compound & symmetry & case & functional & remark & result & experiment \\
\hline
orthorhombic copper zinc rhodium oxide CuZnRhO4 & Imma & - & DFT (r2SCAN) & - & lattice constant a 5.716 Å; b 6.014 Å; lattice parameter c 8.816 Å & - \\
tetragonal Ag2AlBO4 & I-4 & Pb_Al, 1 in 4 & DFT (r2SCAN) & - & lattice constant a 4.870 Å; lattice parameter c 7.690 Å; mean dopant-site bond length (CN = 4) 2.188 Å; change in average atomic volume 4.977 % & - \\
monoclinic ordered Hf0.5Zr0.5TaSe4 & Cm & - & r²SCAN+rVV10 & - & lattice constant a 25.66 Å; b 3.609 Å; lattice parameter c 6.285 Å & - \\
orthorhombic niobium platinum boride NbPtB & Cmcm & - & DFT (r2SCAN) & - & lattice constant a 3.452 Å; b 13.99 Å; lattice parameter c 3.148 Å & - \\
L12 MnPt3 & Pm-3m & - & DFT-PBEsol & - & lattice constant a 3.873 Å; ρ 18.30 g/cm³; avg. NN distance r_NN 2.739 Å; shortest interatomic distance 2.739 Å & a = 3.89 Å \\
rhombohedral sodium lutetium sulfide NaLuS2 & R-3m & - & hybrid DFT (HSE06) & - & lattice constant a 3.900 Å; lattice parameter c 19.92 Å; ρ 4.975 g/cm³; avg. NN distance r_NN 2.750 Å; mean nearest-neighbour (NN) distance of sulfur for a coordination number of 6 2.801 Å & a = 3.885, c = 19.87 Å (α-NaFeO2 type, X-ray diffraction) \\
orthorhombic Cu3AsS4 & - & Mo_As, 1 in 4 & DFT (r2SCAN) & - & lattice constant a 7.392 Å; b 6.408 Å; lattice parameter c 6.146 Å; mean dopant-site bond length (CN = 4) 2.254 Å; change in average atomic volume 0.568 % & - \\
tetragonal ordered La4Si0.5Ge2.5 & I-4 & - & DFT (r2SCAN) & - & lattice constant a 9.393 Å; lattice parameter c 9.384 Å & - \\
TiNb2Al9 & Fmmm & - & DFT (r2SCAN) & - & lattice constant a 5.417 Å; b 8.584 Å; lattice parameter c 16.24 Å & - \\
CdHg2Te3 & Pmm2 & Sb substituting for Te (site 3 of 4), 8.33% Sb & DFT (r2SCAN) & - & lattice constant a 4.635 Å; b 14.00 Å; lattice parameter c 6.516 Å; mean dopant-site bond length (CN = 4) 2.742 Å; change in average atomic volume -0.541 % & - \\
rhombohedral Zr2VAl3 intermetallic & R-3m & - & DFT-PBEsol & - & lattice constant a 5.280 Å; lattice parameter c 12.88 Å & - \\
trigonal ordered Ga2.5Al0.5N2P & P3 & - & DFT (r2SCAN) & - & lattice constant a 5.874 Å; lattice parameter c 5.570 Å & - \\
filled skutterudite SrRu4Sb12 & - & - & DFT (r2SCAN) & - & lattice constant a 9.356 Å & a = 9.289 Å (powder, X-ray diffraction) \\
pyrite-type RuO2 & - & Cr_Ru, 1 in 8 & DFT (r2SCAN) & doubtful & lattice constant a 4.837 Å; mean dopant-site bond length (CN = 6) 1.987 Å; change in average atomic volume -0.072 % & - \\
tetragonal SrGeP2 & I-42d & La_Sr, 1 in 8 & DFT (r2SCAN) & - & lattice constant a 6.964 Å; lattice parameter c 7.978 Å; mean dopant-site bond length (CN = 4) 3.002 Å; change in average atomic volume -0.530 % & - \\
trigonal cesium sodium vanadium iodide Cs2NaVI6 & P-3m1 & - & DFT (r2SCAN) & - & lattice constant a 8.227 Å; lattice parameter c 7.388 Å & - \\
monoclinic ordered Ga0.6Al0.4P0.4As0.6 & Cm & Zn_Al (site 2 of 2), 1 in 6 & DFT (r2SCAN) & - & lattice constant a 13.11 Å; b 3.931 Å; lattice parameter c 9.670 Å; mean dopant-site bond length (CN = 4) 2.414 Å; change in average atomic volume -0.261 % & - \\
monoclinic La8AgGa2 intermetallic & C2/m & - & DFT (r2SCAN) & - & lattice constant a 19.42 Å; b 5.267 Å; lattice parameter c 6.954 Å; ρ 6.538 g/cm³; avg. NN distance r_NN 3.189 Å; β angle of the conventional unit cell 104.0 deg & - \\
Ga5Al3P5As3 & Pm & O substituting for P (site 5 of 5), 1 in 10 & DFT (r2SCAN) & - & lattice constant a 7.953 Å; b 3.879 Å; lattice parameter c 11.02 Å; mean dopant-site bond length (CN = 4) 2.231 Å; change in average atomic volume -1.701 % & - \\
tetragonal CoPt4Ni2Cu intermetallic & P4mm & Pd_Ni (site 2 of 2), 12.5% Pd & DFT-PBEsol & - & lattice constant a 2.689 Å; lattice parameter c 14.51 Å; mean dopant-site bond length (CN = 12) 2.672 Å; change in average atomic volume 1.036 % & - \\
tetragonal Ag4TeO5 & I4/m & - & DFT (r2SCAN) & - & lattice constant a 8.394 Å; lattice parameter c 3.902 Å; ρ 7.720 g/cm³; avg. NN distance r_NN 2.085 Å; shortest interatomic distance 1.928 Å & - \\
hexagonal platinum silicide Pt2Si3 & P63/mmc & Rh_Si (6-fold site), 16.7% Rh & DFT (r2SCAN) & - & lattice constant a 3.928 Å; lattice parameter c 12.00 Å; mean dopant-site bond length (CN = 6) 2.691 Å; change in average atomic volume 0.856 % & - \\
hexagonal zirconium vanadium boride ZrVB4 & P6/mmm & Nb_Zr, 1 in 4 & DFT (r2SCAN) & - & lattice constant a 3.071 Å; lattice parameter c 6.521 Å; mean dopant-site bond length (CN = 12) 2.497 Å; change in average atomic volume -1.398 % & - \\
InGaAl2Sb4 & P-42m & - & DFT (r2SCAN) & - & lattice constant a 7.823 Å; lattice parameter c 3.189 Å & - \\